crystal  space group  case  functional  remark  result  lab value
TiW₂O₈  #164  -  r²SCAN+rVV10  without LO-TO splitting  highest zone-center phonon frequency 1064 cm⁻¹  -
PmAgBi₂  #129  -  r²SCAN  +1.95 eV on another face  adsorption energy of OOH by r2SCAN 2.36 eV  -
Nd₅Se₂S₂(0001) surface  #166  -  r²SCAN  -  adsorption energy of whole NH3 in r2SCAN -0.95 eV  -
Sc₃As₂S  #164  -  r²SCAN  -  density 4.47 g/cm³; energy above competing phases 12 meV/atom; cohesive energy 5.25 eV/atom; states at Fermi level 0.29 per eV per atom  -
MoSeS  P-3m1  (0001) surface  HSE06, as a correction to r²SCAN+rVV10  edges about 0.8 eV deeper on a face of like energy  ionisation energy by HSE06 4.70 eV; electron affinity by HSE06 3.68 eV  -
Mn₂CoB₂  #65  -  r²SCAN+rVV10  -  shear modulus 166 GPa; Young's modulus 400 GPa  -
Cu₂Ga₂Te₃S  #5  -  HSE  -  net magnetic moment 0.00 μB per atom  -
3R-CuAlO₂  -  -  the study of doping limits (r²SCAN, against HSE06's band edges)  -  n-type doping limit below the conduction-band bottom 1.29 eV; p-type doping limit above the valence-band top -1.52 eV  -
Ba₈Sr₂₃RhO₃₂  #47  -  PBE0  the magnetic order is undecided  largest atomic moment 0.74 μB; magnetisation 0.01 T  -
NaLuTe₂  #166  -  the study of doping limits (r²SCAN+rVV10, against HSE06's band edges)  -  n-type doping limit below the conduction-band bottom -0.51 eV; p-type doping limit above the valence-band top -0.26 eV; higher doping limit -0.26 eV  -
BiMnO₃  #15  -  r²SCAN+rVV10  -  net magnetic moment 0.80 μB per atom  saturation moment per atom = 0.784 μB (monoclinic distorted perovskite, magnetization)
NaYI4  P2/c  -  r²SCAN  -  bulk modulus 14 GPa  -
Mn₂Ru₄GaGe  #166  -  r²SCAN  -  shear modulus 131 GPa; Young's modulus 331 GPa  -
monoclinic Cu₂GeS₃(010) surface  -  -  the study of adsorption in HSE06 (starting from r²SCAN's structures)  at this coverage  adsorption energy of H by HSE06 0.26 eV  -
MnNi₄Ga₃  #166  -  r²SCAN, from the Fermi surface  -  mean plasma frequency 5.20 eV  -
SmCoGa₄(010) surface  #63  -  r²SCAN  -  adsorption energy of whole CH4 in r2SCAN -0.23 eV  -
Sr₃MgZr₄(AsO₄)₈(010) surface  #8  -  GGA-PBEsol  perhaps lowered by a distortion  surface energy 0.88 J/m²  -
Hf₃Zn₄Ga₄  #71  -  r²SCAN  -  formation energy -0.32 eV per atom  -
Ga₇AlSi₈O₂₈  #1  -  r²SCAN  -  formation energy -2.63 eV per atom  -
Zr₃OsO  #63  -  r²SCAN  -  density 9.42 g/cm³; energy above competing phases 19 meV/atom; cohesive energy 7.03 eV/atom; states at Fermi level 0.46 per eV per atom  -
HfZrRu₂H₆  #225  -  r²SCAN  -  formation energy -0.19 eV per atom  -
CsGeTaS5  P-1  -  HSE  -  calculated band gap 1.84 eV  CsGeTaS5 (triclinic): band gap = 1.99 eV
CsPt  P63/mmc  (30-31) surface  r²SCAN  perhaps lowered by a distortion  surface energy 0.34 J/m²  -
Sc2MnNi3  P63/mmc  (10-10) surface  r²SCAN  -  work function 3.51 eV  -